Calculated properties

PET-OMat-S (machine-learned potential) predicts that Ni2AgCu4 (Imm2) has a K0 of 148 GPa.
HSE06 gives Cd5GaMn2 (Pbam) (constrained to the Mn2Zn5Ga lattice) a magnetization M of 0.89 Bohr magnetons per atom.
PET-OMat-S (machine-learned potential) gives CoGa2Hf (Cmcm) (biaxial ε∥ = -1%, (100) plane) an average volume per atom of 15.2 Å3/atom. Measurements on unstrained CoGa2Hf (I4mm) find a volume of 15.17 Å³/atom (diffraction).
PBEsol predicts that Hf2S7Sr3 (I4/mmm) has a heat of formation of -1.82 eV per atom.
TPSS gives As2Se2TiZr (Imm2) a theoretical bandgap energy of 0.00 eV.
CHGNet 0.3.0 (machine-learned potential) gives MgPb3S2SeTe (I4mm) (under uniaxial strain of +1.6% in the [110] direction) an average volume per atom of 29.0 Å3/atom.
rev-vdW-DF2 gives tolbachite (Cl2Cu) (C2/m) a magnetization M of 0.31 Bohr magnetons per atom.
r2SCAN predicts that CuMnRbTe2 (I-4m2) (under uniaxial strain of -2.4% in the [001] direction) has an average volume per atom of 28.9 Å3/atom.
rev-vdW-DF2 predicts that SSe3SnTi (Cm) has a DOS within ~0.2 eV of EF of 0.293 states/eV per atom.
r2SCAN gives Hg3I3Sb (Pm) a mean distance between the antimony site and the 4 closest atoms of 2.714 angstrom.
r²SCAN+rVV10 gives Ba3CoC4 (C2/m) a DOS within ~0.2 eV of EF of 0.400 states/eV per atom.
PET-MAD-S 1.6 (machine-learned potential) gives Ga5PbSr5 (P-6m2) a frequency of the lowest Γ-point optical mode (negative values denote imaginary frequencies) of 49.85 cm^-1.
BEEF-vdW gives Ag2BiSbS2Cl4 (Amm2) a directional harmonic mean hole mass ⟨1/mh*⟩⁻¹ of 0.989 m₀ and a median optical transition energy of 4.655 eV.
MACE-MPA-0 (machine-learned potential) predicts that Co2GeSiSr (I4mm) has a heat of formation of -0.47 eV per atom.
HSE06 gives Na4TeO5 (I4) (-0.5% biaxial strain in the (110) plane) an effective mass of electrons of 0.48 m₀.
r²SCAN+rVV10 predicts that BrI5Rh2 (Cm) has a mean distance between the rhodium site and the 6 closest atoms of 2.641 angstrom.
WC gives AlAs2Ga2N (P-3m1) a heat of formation of 0.06 eV per atom.
PBEsol gives Au3Mn (I4/mmm) (remark: not the ground state) a frequency of the lowest Γ-point optical mode (negative values denote imaginary frequencies) of 57.78 cm^-1.
r2SCAN predicts that Cu3Fe (I4/mmm) has an average volume per atom of 11.7 Å3/atom.
PBEsol+D3 gives cubic Li2S a Voigt-Reuss-Hill Poisson ratio ν_VRH of 0.197, a speed of sound (longitudinal, polycrystalline) of 7.410 km/s, a transverse acoustic velocity vT in polycrystalline form of 4.554 km/s and a ΘD (elastic) of 608.8 K.
CHGNet 0.3.0 (machine-learned potential) gives Ag3Ba2CuO4 (C2/m) (biaxial ε∥ = -1.2%, (001) plane) an E_strain of 0.859 meV/atom and an average in-plane stress (tensile positive) of -0.621 GPa.
r2SCAN predicts that Cd2MgTe7Zn4 (R3m) (biaxial ε∥ = -0.75%, (0001) plane) has a directional harmonic mean hole mass ⟨1/mh*⟩⁻¹ of 0.321 m₀, an E_strain of 1.046 meV/atom and an average in-plane stress (tensile positive) of -0.656 GPa.
HSE06 gives AlV3 (P63/mmc) a DOS within ~0.2 eV of EF of 0.656 states/eV per atom.
PBEsol gives HgLiRbTe2 (I-4m2) a frequency of the lowest Γ-point optical mode (negative values denote imaginary frequencies) of 45.62 cm^-1.